Calculated properties

We ran DFT (PBEsol) on L21 TaCo$_2$Al ((110) in-plane biaxial strain of -2%) and found that its D(E) averaged from about 0.2 eV below to about 0.2 eV above E$_F$ is 0.551 states/eV per atom, its average band velocity magnitude at E$_F$ is 2.619 10⁵ m/s, its electron spin polarization in an energy window around E$_F$ is 3.72 %, its largest atomic spin magnetic moment is 0.917 Bohr magnetons, its MAE per atom (> 0 for easy axis) is 0.049 meV atom⁻¹ and its K$_{MCA}$ (> 0 for an easy axis) is 0.636 MJ/m³. Experiment gives unstrained TaCo2Al (Fm-3m) an ordered moment of 0.75 μB (for Co).
We ran r2SCAN meta-GGA on Ag$_3$SeO$_3$F$_3$ (space group R3) and found that its D(E) averaged from about 0.2 eV below to about 0.2 eV above E$_F$ is 0.820 states/eV per atom.
We ran vdW-DF2 on CdBi$_2$ (space group P$\bar{3}$m1) and found that its D(E) averaged from about 0.2 eV below to about 0.2 eV above E$_F$ is 0.335 states/eV per atom and its average band velocity magnitude at E$_F$ is 5.796 10⁵ m/s.
When Pb$_3$C (space group Cmme) is calculated with rev-vdW-DF2, the D(E) averaged from about 0.2 eV below to about 0.2 eV above E$_F$ is 0.453 states/eV per atom.
We ran DFT-LDA on VMo$_8$ (space group I4/mmm) and found that its D(E) averaged from about 0.2 eV below to about 0.2 eV above E$_F$ is 0.556 states/eV per atom.
When B1 CdTe ((111) in-plane biaxial strain of -1.5%) is calculated with r2SCAN meta-GGA, the D(E) averaged from about 0.2 eV below to about 0.2 eV above E$_F$ is 0.405 states/eV per atom, the average band velocity magnitude at E$_F$ is 5.169 10⁵ m/s, the ΔE vs. the undeformed cell is 3.276 meV atom⁻¹ and the average in-plane normal stress (+ tensile, − compressive) is -1.191 GPa.
When In$_2$AlP$_2$As (space group I4/mmm) is calculated with r2SCAN meta-GGA, the D(E) averaged from about 0.2 eV below to about 0.2 eV above E$_F$ is 0.445 states/eV per atom, the Voigt–Reuss–Hill shear modulus is 43.28 GPa, the VRH-averaged elastic modulus E is 111.2 GPa, the elastic stiffness constant C$_{11}$ is 145.8 GPa, the elastic stiffness constant C$_{12}$ is 66.31 GPa and the elastic stiffness constant C$_{13}$ is 46.32 GPa.
We ran rev-vdW-DF2 on AsS (space group Fm$\bar{3}$m) (remark: doubtful) and found that its D(E) averaged from about 0.2 eV below to about 0.2 eV above E$_F$ is 0.643 states/eV per atom.
When SrMnP (space group P4/nmm) (under 1.5 GPa pressure) is calculated with DFT-LDA, the D(E) averaged from about 0.2 eV below to about 0.2 eV above E$_F$ is 0.769 states/eV per atom, the electron spin polarization in an energy window around E$_F$ is -41.78 %, the largest atomic spin magnetic moment is 1.295 Bohr magnetons, the MAE per atom (> 0 for easy axis) is 0.093 meV atom⁻¹, the K$_{MCA}$ (> 0 for an easy axis) is 0.740 MJ/m³ and the orbital moment of the most magnetic element is 0.026 Bohr magnetons.
We ran r2SCAN meta-GGA on Zr$_2$Cu (space group I4/mmm) and found that its D(E) averaged from about 0.2 eV below to about 0.2 eV above E$_F$ is 0.563 states/eV per atom and its average band velocity magnitude at E$_F$ is 4.064 10⁵ m/s.
When Ta2Cr3Fe (space group R-3m) is calculated with AM05, the D(E) averaged from about 0.2 eV below to about 0.2 eV above E$_F$ is 1.309 states/eV per atom, the electron spin polarization in an energy window around E$_F$ is 21.86 % and the largest atomic spin magnetic moment is 1.261 Bohr magnetons.
When Ti$_3$PtSi$_4$ (space group Pm) (ε_[001] = +1.5%, uniaxial) is calculated with r2SCAN meta-GGA, the D(E) averaged from about 0.2 eV below to about 0.2 eV above E$_F$ is 0.548 states/eV per atom, the ΔE vs. the undeformed cell is 0.721 meV atom⁻¹ and the uniaxial stress σ (positive in tension) is 1.175 GPa.